Simulation summary

Task: estimate the PBEsol result for Sn4SiGe3O16 (space group Immm).
Answer: mean distance from Si to its 6 nearest neighbours 1.836 Å

Task: estimate the WC result for the double perovskite MoZnBa2O6(110) surface (8.7 Å film).
Answer: electron affinity 3.74 eV

Task: estimate the PBE result for K2Rb3CsBr6 (space group Cmmm).
Answer: bulk modulus 14 GPa

Q: What does PET-OMat-S (machine-learned potential) give for the TaCrO4(110) surface (space group I41md) (4.7 Å film)?
A: The surface energy is 1.11 J/m2.

Task: estimate the PBEsol result for Mg3CdS2Se2 (space group Cmm2) (remark: doubtful).
Answer: hole mass (harmonic mean over directions) 0.477 m_e

Task: estimate the PBE result for NiMn5Co6Fe4 (space group Fmmm) (remark: doubtful).
Answer: density 8.550 g/cm³, mean distance to the nearest neighbour 2.476 Å, lattice constant a 6.986 Å, lattice constant b 7.091 Å, lattice constant c 14.28 Å and mean distance from Ni to its 12 nearest neighbours 2.508 Å

Q: What does PBE give for the Fe2SrAs2(101) surface (space group I4/mmm) (7.5 Å film) (remark: doubtful)?
A: The density of states within about 0.2 eV of the Fermi level is 0.899 states/eV per atom.

Task: estimate the PBEsol result for the RuWO4(010) surface (space group Cmmm) (10.2 Å film).
Answer: work function 5.20 eV

Q: What does PET-MAD-S 1.6 (machine-learned potential) give for the TiZrN2(11-20) surface (space group R-3m) (4.7 Å film)?
A: The surface energy is 3.01 J/m2.

Q: What does r2SCAN give for the Sn_Ga defect (site 1 of 2) in Al3Ga2As5 (space group Cm) (1 in 6)?
A: The lattice constant a is 7.032 Å, the lattice constant b is 4.054 Å, the lattice constant c is 16.57 Å, the mean distance from the doped site to its 4 nearest neighbours is 2.654 Å and the change in volume per atom is 2.462 %.

Task: estimate the LDA result for a two-dimensional (2D) nanosheet of Sb2Se3 (space group Pnma) (3 layers).
Answer: ionization potential 5.04 eV
Measurements on Sb2Se3 (orthorhombic, Pbnm setting, Pnma) find an ionisation energy of 5.13 eV ((100) face, XPS valence band edge and secondary electron cut-off).

Task: estimate the HSE03 result for the Pb5S4Te(11-20) surface (space group R-3m) (8.6 Å film).
Answer: theoretical band gap 1.71 eV

Q: What does PBE give for the Ti2ZrN3(10-10) surface (space group P-3m1) (8.0 Å film)?
A: The density of states within about 0.2 eV of the Fermi level is 0.551 states/eV per atom.

Q: What does LDA give for the Br_S defect (site 1 of 3) in SnGeS3Se (space group P1) (1 in 18) (remark: doubtful: it includes the strain energy of another functional's geometry)?
A: The substitution energy is 0.41 eV.

Q: What does PBEsol give for the neutral Nb_Si defect (site 1 of 3) in NbSi3C4 (space group R3m) (32-atom cell, from the pure elements)?
A: The formation energy is 1.78 eV.

Q: What does PBEsol give for Al2CuO4 spinel?
A: The largest spin moment on one atom is 0.635 μB.

Task: estimate the vdW-DF-C09 result for Al substituting for Si in ZnSiO3 (space group R32) (1 in 8) (remark: doubtful).
Answer: net spin moment of the cell 0.000 μB and largest spin moment on one atom 0.000 μB

Task: estimate the PBE+D3(BJ) result for In4TeSe2S (space group P3m1).
Answer: lattice constant a 4.072 Å and lattice constant c 16.64 Å

Q: What does PBE give for Ni3PSn2Cl (space group R3m)?
A: The density of states within about 0.4 eV of the Fermi level is 0.488 states/eV per atom.

Task: estimate the PBEsol result for the (10-10) surface of Re3Co (space group P63/mmc) (9.2 Å film).
Answer: theoretical band gap 0.00 eV

Task: estimate the PBEsol result for the FeHfSi(010) surface (space group Pnma) (3.9 Å film) (remark: doubtful).
Answer: theoretical band gap 0.00 eV

Task: estimate the PBEsol result for the ZrS(001) surface (space group P4/nmm) (16.1 Å film) (remark: doubtful: it includes the strain energy of another functional's geometry).
Answer: surface energy 0.49 J/m2

Task: estimate the LDA result for the GaInNAs(11-20) surface (space group P3m1) (7.6 Å film).
Answer: ionization potential 5.35 eV

Task: estimate the PBE0@PBE result for the NbTaLi2O6(11-20) surface (space group R-3) (7.7 Å film).
Answer: theoretical smallest direct gap 5.411 eV

Q: What does r2SCAN give for SnGe2SiO8 (space group P2)?
A: The theoretical widest gap near the Fermi level is 3.001 eV and the theoretical gap between filled and empty levels is 3.001 eV.

Task: estimate the LDA result for the SnNa4S4(001) surface (space group P-421c) (6.9 Å film).
Answer: electron affinity 4.11 eV

Q: What does PBEsol give for the Al2Ga2Sr(010) surface (space group C2/m) (6.6 Å film)?
A: The work function is 3.93 eV.

Task: estimate the PBEsol result for Al2GaIn2As5 (space group R3m).
Answer: lattice constant a 4.129 Å, lattice constant c 50.62 Å, density 4.851 g/cm³, mean distance to the nearest neighbour 2.487 Å and shortest distance between two atoms 2.443 Å

Task: estimate the PW91 result for a sheet of Ga6Te3SeS2 (remark: doubtful).
Answer: ionization potential 5.26 eV

Q: What does LDA give for WNbO4 (space group Cmmm)?
A: The lattice constant a is 6.942 Å, the lattice constant b is 6.998 Å, the lattice constant c is 2.752 Å, the density is 8.462 g/cm³, the mean distance to the nearest neighbour is 1.980 Å and the shortest distance between two atoms is 1.948 Å.

Task: estimate the LDA result for the bcc In(110) surface (15.8 Å film) (remark: doubtful: it includes the strain energy of another functional's geometry).
Answer: surface energy 0.50 J/m2
Experimentally, In (I4/mmm) has a mean surface energy of 0.674 J/m² (high temperature, near melting point).

Task: estimate the RPBE result for the Cu3Co(110) surface (space group P4/mmm) (7.0 Å film).
Answer: magnetic moment 0.43 μB/atom